{"compound": "Ga2Te5", "space_group": "I4/m", "system": "Ir substituting for Ga, 1 in 8", "observed": "Ga2Te5 (I4/m): smallest direct gap 1.36 eV (film, optical absorption corrected for scattering)", "method": "HSE06", "calculated largest eigenvalue gap in the neighborhood of the Fermi level [eV]": 1.107, "calculated E_LUMO − E_HOMO [eV]": 1.107}
{"compound": "La2Cu2Al3Ga3", "space_group": "C2, #5", "method": "r²SCAN+D3(BJ)-ATM+SOC", "formation enthalpy [eV atom⁻¹]": -0.60}
{"compound": "SrNi2Ge", "space_group": "P63/mmc, #194", "system": "Cu_Ni center, 1 in 16", "method": "r2SCAN", "DOS near E_F (about ±0.4 eV) [states/eV per atom]": 0.560}
{"compound": "Y2ScGa6", "space_group": "P6/mmm", "method": "mBEEF", "DOS near E_F (about ±0.2 eV) [states/eV per atom]": 0.439}
{"compound": "A15 Mo3Sn", "system": "Y_Mo center, 1 in 24", "method": "HSE06", "DOS near E_F (about ±0.4 eV) [states/eV per atom]": 0.443}
{"compound": "ThPbI2Br4", "space_group": "Cc, #9", "method": "r²SCAN+rVV10", "formation enthalpy [eV atom⁻¹]": -1.68}
{"compound": "gallium tantalate", "space_group": "I41md, #109", "system": "W_Ta center, 1 in 8", "method": "r²SCAN+D3(BJ)", "cell spin magnetic moment [Bohr magnetons]": 1}
{"compound": "Bi2Sb2Se3Te3", "system": "nanosheet", "method": "PBEsol", "electron affinity (EA) [eV]": 4.91}
{"compound": "La4AlSn3", "space_group": "Pmm2, #25", "system": "Cd_Al center, 1 in 4", "method": "PBEsol", "ΔE_sub [eV]": 0.27}
{"compound": "Ti2Pt2Se7Te", "space_group": "Pm, #6", "system": "Ga_Pt center (next to 5 Se and 1 Te), 1 in 4", "method": "rVV10", "ΔE_sub [eV]": 0.25}
{"compound": "SrCa2In2Ge (010)", "space_group": "Cmcm, #63", "system": "17.5 Å film", "method": "HISS", "calculated band gap [eV]": 0.00}
{"compound": "full-Heusler Co2FeAl", "system": "Li_Co center, 12.5% Li", "method": "PBEsol+DMFT", "maximum long-time d-shell magnetic moment in the paramagnetic phase [Bohr magnetons]": 2.496, "largest instantaneous d-electron local moment [Bohr magnetons]": 2.721}
{"compound": "GeSi5 (001)", "space_group": "P2/c, #13", "system": "12.3 Å film, hydrogen-capped", "method": "HISS", "remark": "doubtful: the cells may differ in a second way, such as a distortion that only some of them made, so their differences needn't come from the stated change", "electron affinity (EA) [eV]": 3.55}
{"compound": "In4Ga3Sb7", "space_group": "Imm2", "method": "PBEsol", "calculated E_LUMO − E_HOMO [eV]": 0.000}
{"compound": "zircon (ZrSiO4)", "system": "Bi_Si center, 1 in 8", "method": "HSE06", "cell length a [Å]": 6.650, "cell length c [Å]": 6.123, "mean dopant–neighbour distance over the 4 closest atoms [Å]": 2.019, "ΔV_atom/V_atom [%]": 3.660}
{"compound": "Ni4Cu3Al7", "space_group": "Amm2, #38", "system": "Cd_Cu center (site 2 of 3), 16.7% Cd", "method": "HSE06", "DOS near E_F (about ±0.4 eV) [states/eV per atom]": 0.207}
{"compound": "HfSSe", "space_group": "C2/m, #12", "system": "nanosheet, 2 layers", "method": "HSE06+D3(BJ)", "electron affinity (EA) [eV]": 4.98}
{"compound": "In2GaAl2Sb5 (100)", "space_group": "I-4m2, #119", "system": "4.5 Å film", "method": "r2SCAN", "E_vac − E_VBM [eV]": 5.03}
{"compound": "Pt3Ag (11-20)", "space_group": "R-3m, #166", "system": "6.9 Å film", "method": "HSE06", "calculated band gap [eV]": 0.00}
{"compound": "SrCaSn", "space_group": "P31m", "method": "PBEsol", "calculated E_LUMO − E_HOMO [eV]": 0.000}
{"compound": "Sr2AgGa (010)", "space_group": "Amm2, #38", "system": "4.5 Å film", "method": "PBEsol", "surface energy per unit area [J m-2]": 0.58}
{"compound": "MgCuAs (11-20)", "space_group": "P63mc, #186", "system": "8.2 Å film", "method": "HSE06", "electron affinity (EA) [eV]": 3.80}
{"compound": "BeHgS2", "space_group": "I-42d", "method": "WC", "electron effective mass m* [m0]": 0.20}
{"compound": "LaZrGe", "space_group": "I4/mmm", "system": "neutral Zr vacancy, 30-atom cell", "method": "vdW-DF-cx", "DOS near E_F (about ±0.4 eV) [states/eV per atom]": 1.179}